Simulation summary

Within EAM (force field), monoclinic FePtNi2 (space group No. 10) (under biaxial strain of +1.5% in the (010) plane) is found to have a cell volume per atom of 11.8 Å³ per atom. In3Sb (space group Pmm2) was studied in AM05, where its DOS near EF (about ±0.2 eV) equals 0.501 states/eV per atom and its mean carrier speed at the Fermi energy equals 8.327 10⁵ m/s. Within rVV10, hexagonal HfTi3AlN3 (space group No. 187) is found to have a DOS near EF (about ±0.4 eV) of 0.315 states/eV per atom. PtS (space group P42/mmc) (+1.5% biaxial strain in the (100) plane) was studied in GFN1-xTB (tight binding) (remark: without LO-TO splitting), where its highest Γ-point phonon frequency equals 364 cm^-1. MgCdGeSiO6 (space group R3) (+3% biaxial strain in the (0001) plane) was studied in DFT-LDA, where its computed minimum direct energy gap equals 2.790 eV. WMoSe6 (space group Amm2) was studied in RPBE (remark: doubtful: it includes the strain energy of another functional's geometry), where its ΔHf equals 0.20 eV/atom. Experiment gives Ag2CO3 (P21/m) a volume of 12.57 Å³/atom (diffraction). Within PET-MAD-S 1.6 (machine-learned potential), monoclinic Ag2CO3 (silver carbonate) (space group No. 12) is found to have a cell volume per atom of 12.7 Å³ per atom. Within mBJ, InScAl2O6 (space group I-42m) (on the lattice of YScAl2O6) is found to have a computed minimum direct energy gap of 3.350 eV. Sn4S7Te (space group R3m) (+2% biaxial strain in the (0001) plane, other dimensions held) was studied in DFT (PBEsol), where its computed VBM–CBM gap equals 0.31 eV. Within PBE+D3(BJ), trigonal Na6S5O (space group No. 157) is found to have a computed VBM–CBM gap of 0.95 eV. orthorhombic SnHf2SiO8 (space group No. 71) was studied in MACE-MPA-0 (machine-learned potential) (remark: without LO-TO splitting), where its highest Γ-point phonon frequency equals 787 cm^-1. Rh2Cu3Al3 (space group P-6m2) was studied in DFT (PBE), where its cell volume per atom equals 14.6 Å³ per atom. Within Stillinger-Weber (force field), trigonal HgCd2S2Se (space group No. 156) (under biaxial strain of -2.4% in the (0001) plane) is found to have a total energy per atom referenced to zero strain of 11.74 meV per atom and a ⟨σ∥⟩ (tension positive) of -3.113 GPa. Within PBE+D3(BJ), HfZrS2Se2 (space group P-3m1) (+2% biaxial strain in the (0001) plane, other dimensions held) is found to have a lowest optical phonon frequency at Γ (imaginary shown as negative) of 24.62 cm^-1. hexagonal Pd4GeV (space group No. 187) was studied in MACE-MPA-0 (machine-learned potential), where its elastic constant C44 equals 20.48 GPa. hexagonal NbPCl (space group No. 187) was studied in vdW-DF-C09, where its DOS near EF (about ±0.4 eV) equals 0.651 states/eV per atom. Within HSE06@PBE, trigonal Mg4CdZnO6 (space group No. 164) (ε_[11-20] = +2%, uniaxial) is found to have a computed VBM–CBM gap of 3.89 eV. In experiments on ScNbO4 (P2/c), the optical gap is 4.8 eV (from a fit with excitons, not a Tauc plot, at room temperature, by diffuse reflectance, on a powder). Within DFT-LDA, ScNbO4 (space group P-4m2) is found to have a computed minimum direct energy gap of 2.262 eV. triclinic Cs6MnGe2O8 (space group No. 2) was studied in PBE+U, where its cell volume per atom equals 24.4 Å³ per atom. Within r2SCAN meta-GGA, orthorhombic BaSi6N8 (space group No. 44) (under biaxial strain of +0.5% in the (100) plane) is found to have a cell volume per atom of 12.1 Å³ per atom. orthorhombic GeSi2O6 (space group No. 21) was studied in r2SCAN+D3(BJ), where its cell volume per atom equals 14.4 Å³ per atom. Within HSE06@PBE, TaSbO5 (space group P2/m) is found to have a computed minimum direct energy gap of 3.223 eV. Within r2SCAN meta-GGA, rhombohedral Ca4PdO6 (space group No. 167) is found to have a computed minimum direct energy gap of 2.194 eV. A 2D form of VReS4 (both in-plane lattice constants changed by +2%) was studied in DFT (PBEsol), where its electron affinity χ equals 4.69 eV. InAl2As3 (space group P3m1) was studied in PET-OMat-S (machine-learned potential), where its GH equals 33.43 GPa, its Hill Young's modulus EH equals 84.45 GPa, its elastic constant C11 equals 108.8 GPa, its elastic constant C12 equals 36.91 GPa, its elastic constant C13 equals 30.56 GPa and its elastic constant C33 equals 121.2 GPa. Within PET-MAD-S 1.6 (machine-learned potential), beta-GaAlO3 (space group C2/m) (+1.2% biaxial strain in the (010) plane) is found to have a total energy per atom referenced to zero strain of 3.804 meV per atom and a ⟨σ∥⟩ (tension positive) of 5.086 GPa. When In0.5Ga0.5N (alloy, wurtzite, P63mc) is measured, the band gap is 1.75 eV (film, 295 K, optical absorption). GaInN2 (space group R-3m) (-3.6% biaxial strain in the (0001) plane, other dimensions held) was studied in HSE06@PBE, where its computed VBM–CBM gap equals 2.05 eV. L11 NiCu (ε_[1-100] = -1.6%, uniaxial) was studied in DFT (PBEsol) (remark: doubtful), where its DOS near EF (about ±0.2 eV) equals 0.841 states/eV per atom. Within GFN1-xTB (tight binding), monoclinic Ni4GeSi3 (space group No. 6) (under biaxial strain of +3% in the (001) plane) (remark: doubtful: it relaxed to a cell whose proportions differ from the given one's by over 8%) is found to have a cell volume per atom of 14.1 Å³ per atom. Within DFT (PBEsol), orthorhombic Ta3WMo2 (space group No. 38) (ε_[010] = -1.5%, uniaxial) is found to have a cell volume per atom of 16.3 Å³ per atom. In the lab, C (diamond, Fd-3m) shows a bulk modulus of 443 GPa (298 K). Within MACE-MPA-0 (machine-learned potential), tetragonal C (carbon) (space group No. 96) is found to have a bulk modulus K of 442 GPa. orthorhombic Fe3NiAs2 (space group No. 26) was studied in DFT (PBE), where its cell volume per atom equals 12.6 Å³ per atom.